We ran TM on trigonal Pd2AsTe3 (P-3m1) and found that its calculated band gap is 0.00 eV.

When EuCuAs (P4/nmm) is calculated with r²SCAN (remark: doubtful: it includes the strain energy of another functional's geometry), the enthalpy of formation is -0.88 eV/atom.

We ran MS-B86bl on tetragonal Pt5Zn (P4/mmm) and found that its D(E) averaged from about 0.2 eV below to about 0.2 eV above EF is 1.211 states/eV per atom.

We ran CHGNet 0.3.0 (machine-learned potential) on orthorhombic TaTiMn4B2 (Amm2) (remark: doubtful: it relaxed to a cell whose proportions differ from the given one's by over 8%) and found that its volume is 10.8 Å3/atom.

When hexagonal Co3Ni (P-6m2) is calculated with PBEsol+SOC, the D(E) averaged from about 0.2 eV below to about 0.2 eV above EF is 0.980 states/eV per atom, the maximum site-projected spin moment is 1.632 μ_B and the maximum magnitude of the site-projected orbital moment is 0.070 μ_B.

When cubic Co2AlSi (Fm-3m) (spins ferromagnetic) is calculated with HSE, the elastic stiffness constant C44 is 125.0 GPa, the maximum site-projected spin moment is 0.911 μ_B, the Poisson's ratio from the Hill-averaged bulk and shear moduli is 0.274, the polycrystalline longitudinal sound velocity is 7.402 km/s, the transverse wave speed cT in a polycrystalline solid is 4.130 km/s and the Debye temperature (elastic) is 619.6 K.

We ran r²SCAN on rocksalt RbF (Fm-3m) (+1% uniaxial strain along [001]) (remark: doubtful) and found that its directionally averaged hole effective mass (harmonic mean) is 2.813 mₑ.

We ran r²SCAN on rhombohedral Ni3Cu4 (R3m) and found that its total magnetic moment per atom is 0.25 μ_B/atom.

When tetragonal LaCu2BiO2Se2 (P4mm) is calculated with HSE (remark: doubtful: it includes the strain energy of another functional's geometry), the enthalpy of formation is -1.43 eV/atom.

When orthorhombic TaMo3S8 (Imm2) is calculated with vdW-DF2, the D(E) averaged from about 0.4 eV below to about 0.4 eV above EF is 0.286 states/eV per atom.

When Ir2CoNiAl4 (P4/mmm) is calculated with DFT-LDA, the calculated band gap is 0.00 eV.

When tetragonal ScHfCoZn (P4mm) is calculated with r²SCAN, the enthalpy of formation is -0.37 eV/atom.

We ran MACE-MPA-0 (machine-learned potential) on orthorhombic ordered Sr0.5Ca0.5Ti2O4 (Amm2) and found that its Hill-averaged shear modulus GH is 81.41 GPa, its E_Hill is 211.9 GPa, its Poisson's ratio from the Hill-averaged bulk and shear moduli is 0.301, its polycrystalline longitudinal sound velocity is 7.827 km/s, its transverse wave speed cT in a polycrystalline solid is 4.174 km/s and its Debye temperature (elastic) is 617.7 K.

When rhombohedral Li2CaAg2As2 (R-3m) (+1.5% uniaxial strain along [0001]) is calculated with r²SCAN, the a is 4.440 angstrom, the cell length c is 23.41 angstrom, the D_calc is 5.228 g/cm^3, the average distance from each atom to its closest neighbor is 2.697 angstrom, the shortest bond length from Ag to its first coordination sphere is 2.594 angstrom and the maximum first-shell bond length around silver is 2.741 angstrom.

When Ca3Al3Sn2VO14 (P321) is calculated with GGA-PBEsol, the calculated band gap is 1.65 eV.

We ran SOGGA on Z-phase NbCrN (+1.6% biaxial strain in the (100) plane) and found that its volume is 11.0 Å3/atom. Experiment gives unstrained NbCrN (P4/nmm) a volume of 11.36 Å³/atom (diffraction).